We ran GFN1-xTB (tight binding) on trigonal ordered In0.5Ga0.5P in P3m1, no. 156 (superlattice period 1 + 1) and found that its volume is 24 Å³/atom.
When orthorhombic Ga4N2PAs in Amm2, no. 38 is calculated with PET-OMat-S (machine-learned potential), the volume is 17 Å³/atom.
We ran GGA-PBEsol on orthorhombic Hf2ZrScNb4 in Cmm2, no. 35 (superlattice period 1 + 1) and found that its volume is 20 Å³/atom.
When trigonal YCu3AsP in P-3m1, no. 164 (superlattice period 2 + 2) is calculated with r²SCAN, the volume is 16 Å³/atom.
When bcc silver is calculated with sX-LDA, the volume is 17 Å³/atom. Measurements on Ag (Fm-3m) find a volume of 16.87 Å³/atom (diffraction).
When cubic HfFeIrAl in F-43m, no. 216 is calculated with HSE, the volume is 14 Å³/atom.
When zircon-type scandium phosphate is calculated with r²SCAN, the volume is 11 Å³/atom. Experiment gives it a volume of 10.50 Å³/atom (diffraction).
When orthorhombic TaW3 in Immm, no. 71 is calculated with r²SCAN, the volume is 16 Å³/atom.